## YHfPt6 in Cmmm, P4/mmm order
r²SCAN results
lattice parameter along the a axis: 5.721 Å
cell length b: 5.723 Å
lattice constant c: 8.115 Å
mass density: 17.97 g/cm3
average nearest-neighbor distance ⟨dNN⟩: 2.821 Å

## tetragonal Ba₂BiNbO₆ in I4/m
HSE06 results
ΔHf: -2.56 eV/atom

## trigonal Ti₃Pt₂NiSi₃ in P3m1, +2% uniaxial strain along [11-20]
PET-OMat-S (machine-learned potential) results
energy difference ΔE with respect to the unstrained lattice: 3.997 meV atom⁻¹
longitudinal stress in uniaxial tension (+) or compression (−): 3.974 GPa

## monoclinic PbTi₃O₇ in P2₁/m
r²SCAN results
lattice parameter along the a axis: 6.611 Å
cell length b: 3.814 Å
lattice constant c: 10.77 Å
mass density: 5.718 g/cm3
average nearest-neighbor distance ⟨dNN⟩: 1.912 Å
lattice parameter β (conventional cell): 98.18 degrees
observed: density = 5790 kg/m³ (monoclinic)

## trigonal ordered SnS₁.₂Te₀.₈ in P3m1
r2SCAN+D3(BJ) results
mass density: 5.401 g/cm3
average nearest-neighbor distance ⟨dNN⟩: 2.696 Å
lattice parameter along the a axis: 3.832 Å
lattice constant c: 31.34 Å
d_avg (Sn site to first-shell neighbours): 2.627 Å

## Co4CuRhAl2 in Cmmm
PBEsol results
ΔHf: -0.19 eV/atom

## Tl5AuO2Se in P4/mmm
PBEsol results
remark: doubtful: two programs disagree under PBEsol
ΔHf: -0.25 eV/atom

## tetragonal Ag₄Mg₅Tl in P4/mmm
SCAN+rVV10 results
ΔHf: -0.25 eV/atom

## rhombohedral Co₃GaVSe₈ in R3m
PET-OMat-S (machine-learned potential) results
remark: without LO-TO splitting
highest-frequency Γ mode without LO–TO splitting: 336 1/cm

## SO2 in P42/mbc
r2SCAN+D3(BJ) results
energy at which optical absorption first reaches 10 per micrometre: 5.108 eV
589 nm reflectivity: 9.592 %
refractive index at 589 nm: 1.897
optical constant k at λ = 589 nm: 0.000
refractive index at 193 nm: 2.194
optical constant k at λ = 193 nm: 0.936
observed: SO2 (Aea2): refractive index = 1.48 (film, at 670 nm, 85 K, two-angle laser interferometry)

## tetragonal Sr₂RuS₄ in I4/mmm
WC results
V/N: 22.5 Å^3/atom

## ε-ditungsten carbide
PBEsol results
density of states N(E) averaged over approximately EF ± 0.2 eV: 0.568 states/eV per atom